{"compound": "ZnTiO3", "space_group": "Pm-3m, #221", "system": "at p = 8 GPa", "method": "r²SCAN", "cell volume per atom [Å³/atom]": 10.6}
{"compound": "ScIn2GaO6", "space_group": "R3", "system": "+3% biaxial strain in the (10-10) plane", "method": "GGA-PBEsol", "cell volume per atom [Å³/atom]": 12.1}
{"compound": "Sr2HfTiO6", "space_group": "C2/m, #12", "method": "GGA-PBEsol", "cell volume per atom [Å³/atom]": 12.6}
{"compound": "Zn4TeSe3", "space_group": "P-43m", "method": "PET-OMat-S (machine-learned potential)", "cell volume per atom [Å³/atom]": 25.1}
{"compound": "NbWS3Se", "space_group": "P3m1, #156", "system": "ε_biax = +3% in the (0001) plane", "method": "rev-vdW-DF2", "cell volume per atom [Å³/atom]": 20.2}
{"compound": "α-SnSe", "experiment": "SnSe (Fm-3m): volume 27.27 Å³/atom (diffraction)", "method": "rev-vdW-DF2", "cell volume per atom [Å³/atom]": 27.4}
{"compound": "W2SSe3", "space_group": "P-3m1", "method": "PET-OMat-S+D3(BJ) (machine-learned potential)", "cell volume per atom [Å³/atom]": 19.4}
{"compound": "Co2Ni2AlSi7", "space_group": "Fmm2", "method": "GFN1-xTB (tight binding)", "cell volume per atom [Å³/atom]": 14.5}
{"compound": "α-Li3Sb", "system": "at p = 3 GPa", "experiment": "Li3Sb (P63/mmc) at ambient pressure: volume 19.88 Å³/atom (diffraction)", "method": "PBE+D3", "cell volume per atom [Å³/atom]": 17.6}
{"compound": "MnFeNi6", "space_group": "P4/mmm, #123", "system": "at p = 5 GPa", "method": "SevenNet-0 (machine-learned potential)", "cell volume per atom [Å³/atom]": 10.9}
{"compound": "MgHg2ZnO4", "space_group": "Pmmm, #47", "method": "MACE-MPA-0 (machine-learned potential)", "cell volume per atom [Å³/atom]": 13.0}
{"compound": "SnSiO4", "space_group": "Cmmm, #65", "system": "ε_biax = +0.5% in the (001) plane", "method": "LDA", "cell volume per atom [Å³/atom]": 9.7}
{"compound": "Ba2SbVO6", "space_group": "P4/mmm", "system": "spins alternating (001) planes", "method": "GGA-PBE", "cell volume per atom [Å³/atom]": 13.9}
{"compound": "wurtzite CdS", "space_group": "P6_3mc, #186", "experiment": "volume 25.12 Å³/atom (diffraction)", "method": "LDA", "cell volume per atom [Å³/atom]": 24.4}
{"compound": "AgSe3", "space_group": "P4/mmm, #123", "method": "PET-OMAD-S (machine-learned potential)", "cell volume per atom [Å³/atom]": 21.8}
{"compound": "Ba2TiZrO6", "space_group": "P4/mmm, #123", "method": "GGA-PBEsol", "cell volume per atom [Å³/atom]": 13.6}